ZnGa2SnO6 (space group P-3m1); HLE17; electron band mass 0.37 m_0
YZnNiGe2 (space group I-4m2); PET-OMat-S (machine-learned potential); GH 47.24 GPa; Young's modulus E in the Hill approximation 122.3 GPa; elastic stiffness c11 163.2 GPa; elastic stiffness c12 55.26 GPa; elastic stiffness c13 72.58 GPa; elastic stiffness c33 169.5 GPa
YAgTe2 (space group P-3m1); hybrid DFT (HSE06); unit-cell parameter a 4.350 Å; cell parameter along the c axis 7.054 Å; mass per unit volume 6.493 g/cm³; average nearest-neighbour interatomic distance 3.061 Å; vs measured: YAgTe2 (trigonal, CuScS2 type, P3m1): density = 6.6 g/cm³ (X-ray)
Al5BN6 (space group P31m), +1% uniaxial strain along [0001]; DFT (PBEsol); lowest Γ-point phonon frequency excluding acoustic modes (imaginary reported as negative) 249.9 cm-1; isotropic average of the lattice thermal conductivity tensor at room temperature 116.8 W/m·K; 300 K lattice thermal conductivity (LTC) transverse to the c axis 114.0 W/m·K; κL along the c axis at room temperature 122.5 W/m·K; orientation-averaged phonon thermal conductivity at room temperature for isotopically pure material 117.4 W/m·K
orthorhombic cadmium diphosphide; PBEsol+D3; cell volume per atom 22.2 Å3/atom; vs measured: volume = 23.07 Å³/atom (diffraction)
Sc2AlN3 (space group I4/mmm); hybrid DFT (HSE06); cell volume per atom 10.5 Å3/atom
InAlS3 (space group R3m); DFT (LDA); cell volume per atom 21.0 Å3/atom
BeHg3S2Se2 (space group Fmm2), +1% biaxial strain in the (001) plane; r²SCANh; calculated min. direct gap 1.081 eV; E_strained − E_unstrained 0.910 meV per atom; average in-plane normal stress (+ tensile, − compressive) 0.606 GPa
Al4SiC4 (space group P63mc), +0.75% biaxial strain in the (0001) plane; DFT (PBEsol); lowest Γ-point phonon frequency excluding acoustic modes (imaginary reported as negative) 80.67 cm-1
Sc3Pd2Ga3Si (space group P-62m); PBEsol+DMFT; largest long-lived d-shell local moment in the paramagnetic state 0.000 μB; largest instantaneous d-shell moment m_inst 0.761 μB; mass enhancement factor 1.003
La2GeSi (space group Amm2); DFT (PBEsol); B0 70 GPa
FrKF2 (space group R-3m), (0001) plane strained biaxially by -3.6%, remaining dimensions unchanged; DFT (PBEsol); lowest Γ-point phonon frequency excluding acoustic modes (imaginary reported as negative) 71.72 cm-1; orientationally averaged electronic relative permittivity εr,∞ 2.511; polarization-averaged long-wavelength refractive index 1.585; ne − no -0.046